Calculated properties

crystal & theory & stiffness matrix element C33 [GPa] & stiffness matrix element C44 [GPa] & stiffness matrix element C66 [GPa] & expt. \\
\hline
rock-salt vanadium(III) nitride & rev-vdW-DF2 & 647 & 126 & 126 & VN (Fm-3m): C44 = 133 GPa (film, line-focus acoustic microscopy) \\